Simulation summary

compound & space group & case & method & remark & result & experiment \\
\hline
ordered W$_{0.5}$Mo$_{0.5}$ & R3 & neutral Mo monovacancy (12-fold site), 32-atom simulation cell & HSE & - & average DOS within approximately ±0.4 eV of the Fermi level 0.443 states/eV per atom & - \\
HfS & I41md & (110) surface, 8.3 Å film & HSE & - & ionisation energy 2.9 eV & - \\
Nb$_2$CuC MAX phase & - & - & GGA-PBEsol & - & average DOS within approximately ±0.4 eV of the Fermi level 0.668 states/eV per atom & - \\
Cu$_3$Zn(1 1 1) surface & Pm$\bar{3}$m & 6.3-Å-thick slab & DFT-LDA & doubtful: the k-mesh, or the interpolation on it, may be too coarse & average DOS within approximately ±0.2 eV of the Fermi level 0.385 states/eV per atom & - \\
MgMoO$_4$ (magnesium molybdate) & Cmcm & neutral Mo monovacancy, 36-atom simulation cell & HSE & - & computed largest eigenvalue gap in the neighborhood of the Fermi level 3.546 eV; computed HOMO-LUMO energy gap ΔE$_{HL}$ 3.546 eV; total magnetization of the cell 2 μB; maximum atom-resolved spin moment 0.852 μB & MgMoO4 (C2/m): optical gap = 4.97 eV (the energy at which the edge's Urbach tails converge, from 100 to 500 K, by optical absorption, on a single crystal) \\
CuGePS & R3m & (11-20) surface, 3.7 Å film & HISS & - & computed E$_{gap}$ 2.3 eV & - \\
Ca2ZnNAs & P21/m & (100) surface, 6.3 Å film & PBEsol+D3 & - & E$_{vac}$ − E$_{CBM}$ 1.3 eV & - \\
Co2AlSi2 & P-3m1 & Ru substituting for Co, 1 in 12 & AM05 & doubtful: it includes the strain energy of another functional's geometry & substitution energy E$_{sub}$ 0.7 eV & - \\
BaAu$_2$GaAl(1 0 0) surface & P4/nmm & 9.2-Å-thick slab & HSE & - & computed E$_{gap}$ 0.0 eV & - \\
LiLa2FeO6 & R-3 & Cd substituting for Fe, 1 in 4 & PBEsol+U & not the ground state & computed largest eigenvalue gap in the neighborhood of the Fermi level 0.331 eV; computed HOMO-LUMO energy gap ΔE$_{HL}$ 0.000 eV & - \\
CdGeTeO$_6$ & P312 & - & GGA-PBEsol & - & min. optical phonon freq. at Γ (imag. as negative) 120.8 cm^-1 & - \\
InBiO$_4$ & P2/c & In-site Zn, on 1 of 4 sublattice sites & PBEsol+SOC & - & total magnetization of the cell 1.073 μB; maximum atom-resolved spin moment 0.368 μB; maximum absolute site-resolved orbital moment m$_{orb}$ 0.002 μB & - \\
Ru$_2$TbP$_2$ & I4/mmm, #139 & - & HSE & - & average DOS within approximately ±0.2 eV of the Fermi level 0.274 states/eV per atom; spin polarisation of the electronic states near the Fermi level 1.88 %; maximum atom-resolved spin moment 6.062 μB & - \\
Pt$_2$CuIn(1 0 0) surface & I4/mmm & 8.1-Å-thick slab & DFT-LDA & doubtful: it includes the strain energy of another functional's geometry & surface energy γ 1.9 J/m2 & - \\
Y$_3$Au$_2$Ga(1 1 0) surface & P4/mmm & 7.5-Å-thick slab & SG4 & - & average DOS within approximately ±0.2 eV of the Fermi level 0.933 states/eV per atom & - \\
trigonal Mo$_{2}$S$_{8}$TiW & P3m1, no. 156 & neutral missing S atom (VS) (site 2 of 8), supercell of 36 atoms & rVV10 & - & average DOS within approximately ±0.4 eV of the Fermi level 0.218 states/eV per atom & - \\
MgYCuP$_2$(11$\bar{2}$0) surface & P3m1 & 4.0-Å-thick slab & GGA-PBEsol & - & E$_{vac}$ − E$_{CBM}$ 3.0 eV & - \\
Na$_2$CdSiSe$_4$ & I$\bar{4}$2m & - & HSE & - & volume 24 Å³ per atom & - \\
TaRh(0 0 1) surface & Pmma & 9.6-Å-thick slab & HSE & - & computed E$_{gap}$ 0.0 eV & bulk TaRh (phase not stated): band gap = 0 eV (a metal, no gap) \\
BaScAuSe3 & P21/m & - & HSE & - & Se–neighbour distance averaged over the 3 closest atoms 2.715 Å & - \\
AuCu3In & Imma & (001) surface, 12.7 Å film & optPBE-vdW & doubtful: it includes the strain energy of another functional's geometry & surface energy γ 1.1 J/m2 & - \\
LaYRu$_4$ & F$\bar{4}$3m & Ru-site Co, on 1 of 16 sublattice sites & GGA-PBEsol & - & cell parameter a 7.511 Å; mean dopant–neighbour distance over the 6 closest atoms 2.607 Å; change in average atomic volume -0.892 % & - \\
NiAgAl$_3$ & I4mm & Al-site Zn (next to 4 Ag and 8 Al), on 1 of 15 sublattice sites & SG4 & - & average DOS within approximately ±0.4 eV of the Fermi level 0.399 states/eV per atom & - \\
Ca$_2$PtAu(1 1 0) surface & P4/mmm & 9.9-Å-thick slab & r²SCAN+SOC & - & work function φ 2.9 eV & - \\